Computed values

Compound & Space group & System & Theory & Remark & Result & expt. \\
\hline
Ta4WN4Cl4 & P3m1 & at 6 GPa & rev-vdW-DF2 & - & density of states within about 0.4 eV of the Fermi level 0.471 states/eV per atom & - \\
tetragonal CdLi$_2$S$_4$Sn & I$\bar{4}$2m, tetragonal & - & PET-OMat-S+D3(BJ) (machine-learned potential) & - & volume 22.0 Å³/atom & CdLi2S4Sn (Pmn21): volume = 22.48 Å³/atom (296 K, diffraction) \\
monoclinic AsIn$_4$N$_2$P & Pm, monoclinic & - & PBEsol & - & density of states within about 0.2 eV of the Fermi level 0.158 states/eV per atom & - \\
Bi2FeAlS6 & R3 & - & HSE06 & - & net magnetic moment 0.50 μB/atom & - \\
orthorhombic ordered HfGa$_{0.5}$Al$_{0.5}$ & Cmmm, orthorhombic & - & PET-OMAD-S (machine-learned potential) & - & bulk modulus 119 GPa & - \\
SSeW & - & two-dimensional structure & PBEsol & doubtful & ionization energy 5.10 eV & - \\
monoclinic CoCuLi$_4$O$_4$ & P2/m, monoclinic & biaxially strained by +1% in the (001) plane & RPBE & - & net magnetic moment 0.12 μB/atom & - \\
orthorhombic HfNb$_3$O$_8$ & Imm2, orthorhombic & - & r2SCAN+rVV10 & - & density of states within about 0.4 eV of the Fermi level 0.255 states/eV per atom; energy relative to the Cmmm order -49.35 meV/atom & - \\
Nb3MoSe8 & Pmm2 & - & rev-vdW-DF2 & - & formation energy -0.81 eV/atom & - \\
rhombohedral ordered Al$_{1.5}$Ga$_{0.5}$O$_3$ & R32, rhombohedral & - & PBE & doubtful: it includes the strain energy of another functional's geometry & energy relative to the R3 order 1.839 meV/atom & - \\
rhombohedral Al$_4$NiPt$_3$ & R3, rhombohedral & - & PBE & - & volume 14.4 Å³/atom & - \\
tetragonal InLiSe & P4/mmm, tetragonal & - & PBEsol & - & volume 24.5 Å³/atom & - \\
SnO & - & sheet & MS2 & - & computed smallest direct gap 3.404 eV & - \\
monoclinic Ge$_2$HfO$_8$Si & Pm, monoclinic & fixed HfSn$_2$SiO$_8$ cell & PBE & - & computed band gap 0.75 eV & - \\
Fe4Pt & I4/mmm & - & PBEsol & - & largest spin moment on one atom 2.731 μB & - \\
trigonal Co$_7$Fe$_2$Pt & P3m1, trigonal & - & PET-OMat-S (machine-learned potential) & - & shear modulus (Hill average) 53.13 GPa; Young's modulus (Hill average) 143.5 GPa; elastic constant C11 266.4 GPa; elastic constant C12 151.5 GPa; elastic constant C13 82.91 GPa; elastic constant C33 274.2 GPa & - \\
triclinic GeO$_6$SiSn & P1, triclinic & - & r2SCAN+rVV10 & - & mean electron effective mass 0.47 m_e & - \\
2H-ScCuO2 & P63/mmc & - & r2SCAN & - & static dielectric constant 12.5 & - \\
hexagonal SeTeW & P6$_3$mc, hexagonal & - & HSE06 & - & computed band gap 1.24 eV & - \\
fct FePt & - & - & PBEsol & - & net magnetic moment 1.60 μB/atom & net moment = 1.7 μB/atom \\
MnBi2S4 & - & sheet & r2SCAN & - & ionization energy 5.77 eV & - \\
InS & I4/mcm & - & LDA & - & density 5.251 g/cm³; mean distance to the nearest neighbour 2.664 Å; lattice constant a 7.573 Å; lattice constant c 6.479 Å; mean distance from the In site to its first shell of neighbours 3.188 Å & InS (Pnnm): density = 5.18 g/cm³ \\
tetragonal AsNa$_3$S$_4$ & P$\bar{4}$2$_1$c, tetragonal & +2.4% biaxial strain in (100), no Poisson relaxation & PBE & - & mean distance to the nearest neighbour 2.480 Å; shortest distance from As to its first shell of neighbours 2.206 Å; longest distance from As to its first shell of neighbours 2.207 Å & - \\
1T-PtS2 & P-3m1 & on the lattice of PtSe2 & rev-vdW-DF2 & - & lowest optical phonon at the zone centre (negative if imaginary) 250.9 cm⁻¹ & - \\
monoclinic GeO$_8$Ti$_2$Zr & P2, monoclinic & uniaxial strain ∥ [010]: +3%, transverse dimensions constant & PBE & - & mean electron effective mass 1.14 m_e & - \\
monoclinic Al$_5$AuCo$_4$ & Cm, monoclinic & - & PBEsol & - & net magnetic moment 0.12 μB/atom & - \\
Au2GeO2 & C2/c & - & MACE-MPA-0 (machine-learned potential) & - & bulk modulus 56 GPa & - \\
2H-Si$_{0.5}$Ge$_{0.5}$ & - & - & PBEsol & doubtful: it includes the strain energy of another functional's geometry & formation energy 0.03 eV/atom & - \\
WTa5Cr2N8 & C2/m & - & r2SCAN & - & density of states within about 0.4 eV of the Fermi level 0.427 states/eV per atom & - \\
tetragonal GeO$_4$Zr & I$\bar{4}$m2, tetragonal & - & MACE-MPA-0 (machine-learned potential) & - & bulk modulus 164 GPa & GeO4Zr (I41/a): bulk modulus = 238 GPa (high-pressure angle-dispersive powder X-ray diffraction) \\
rock-salt ZrN & Fm-3m & - & PBEsol & - & formation energy -1.97 eV/atom & formation enthalpy = -365.3 kJ/mol (298.15 K) \\
tetragonal Cu$_4$NiZn$_5$ & P4/mmm, tetragonal & biaxially strained by -0.8% in the (001) plane & PET-OMat-S (machine-learned potential) & - & energy relative to the unstrained cell 0.321 meV/atom; mean in-plane stress, positive in tension -0.454 GPa & - \\